Calculations on Bi2OTe2 [P4/nmm] with G0W0 with spin-orbit coupling yield a calculated E_gap of 0.52 eV.
With HSE06, we obtain for SnGeSe2 [Pm] (remark: without spin-orbit coupling) a calculated E_gap of 0.05 eV.
Calculations on Ca₃Nb₂O₈ (calcium niobium oxide) [I4₁/a, #88] with G0W0 with spin-orbit coupling yield a calculated E_gap of 5.77 eV.
With r2SCAN, we obtain for SrV4O9 [P4/n] a calculated E_gap of 1.74 eV.
With DD-r2SCANH with spin-orbit coupling, we obtain for MgZn₄Te₅ (magnesium zinc telluride) [I4̄, #82] a calculated E_gap of 2.49 eV.
Calculations on Na₃LiTh₂S₆ (sodium lithium thorium sulfide) [C2/m, #12] with HSE06 yield a calculated E_gap of 3.78 eV.
Calculations on ytterbium(II) fluoride [P4₂/mnm, #136] with HSE06 yield a calculated E_gap of 1.41 eV.
Calculations on EuGd₂Se₄ (europium gadolinium selenide) [I4̄2d, #122] with r2SCAN yield a calculated E_gap of 0.44 eV.
With HSE06, we obtain for Cd₂Sn₂AsP₃ [C2, #5] a calculated E_gap of 0.91 eV.
Calculations on Zn3(PO4)2 [C2/c] with r2SCAN+rVV10 yield a calculated E_gap of 4.17 eV.
With HSE06, we obtain for Ga₄V₂O₉ (gallium vanadium oxide) [P3̄c1, #165] a calculated E_gap of 2.49 eV.
With HSE06, we obtain for CaLaMnNbO6 [Pc] a calculated E_gap of 3.28 eV.
With HSE06, we obtain for NaZn₂GaTe₄ (sodium zinc gallium telluride) [I4̄2m, #121] a calculated E_gap of 1.89 eV.
Calculations on As2Te2Se [R-3m] with HSE06+D3 yield a calculated E_gap of 0.70 eV. Measurements on As2Te2Se (amorphous) find an optical gap of 0.83 eV (298 K, photon energy where absorption coefficient is about 8 cm-1, optical transmission).
Calculations on Cu2BeSnTe4 [I-4] with HSE06 yield a calculated E_gap of 0.74 eV.
Calculations on Na₂Sr₃P₄ (sodium strontium phosphide) [P2₁/c, #14] with HSE06 yield a calculated E_gap of 1.57 eV.
With GW (G0W0@r2SCAN), we obtain for wurtzite ZnSe [P63mc] (start: r²SCAN) a calculated E_gap of 2.70 eV. Experimentally, it has a band gap of 2.8 eV (wurtzite, 0 K, direct).
Calculations on ZnFe₂Sb₂O₈(OH)₂ [P2₁/c, #14] with r2SCAN+U yield a calculated E_gap of 2.56 eV.
Calculations on Mg₂Ge₃O₈ [P4₃32, #212] with HSE06 yield a calculated E_gap of 5.41 eV.
Calculations on Sc₂Si (scandium silicide) [Pnma, #62] with r2SCAN+rVV10 yield a calculated E_gap of 0.00 eV.
Calculations on Ba₂Nb₂O₇ (barium niobium oxide) [Cmcm, #63] with r2SCANh yield a calculated E_gap of 3.78 eV.
With HSE06, we obtain for MgCdSi₂P₄ [I4̄, #82] a calculated E_gap of 2.11 eV.
Calculations on LiInMo2O8 [C2/c] with DD-r2SCANH with spin-orbit coupling yield a calculated E_gap of 5.05 eV.
With HSE06, we obtain for Ca₄HfZrO₈ (calcium hafnium zirconium oxide) [Pbam, #55] a calculated E_gap of 5.44 eV.
Calculations on In₆Se₃S₂ [P2₁/m, #11] with G0W0 with spin-orbit coupling yield a calculated E_gap of 0.93 eV.
With HSE06, we obtain for LiNdCl₄ (lithium neodymium chloride) [I4₁/a, #88] (remark: 4f levels left out) a calculated E_gap of 5.96 eV.
Calculations on Sc₆Se₅ (scandium selenide) [C2/m, #12] with r2SCAN yield a calculated E_gap of 0.00 eV.
With HSE06, we obtain for KNdCdTe3 [Cmcm] (remark: 4f levels left out) a calculated E_gap of 2.15 eV.
Calculations on Sc3SbO7 [P21] with HSE06 yield a calculated E_gap of 5.47 eV.
With r2SCANh, we obtain for orthorhombic copper cadmium germanium sulfide a calculated E_gap of 1.55 eV. In experiments on Cu2CdGeS4 (Pmn21), the band gap is 2.04 eV (powder, external quantum efficiency edge).
Calculations on Cd₄ZnSe₅ (cadmium zinc selenide) [R3m, #160] (start: r²SCAN) with GW (G0W0@r2SCAN) yield a calculated E_gap of 1.85 eV.
With r2SCAN, we obtain for YNb2Al4 [I4/mmm] a calculated E_gap of 0.00 eV.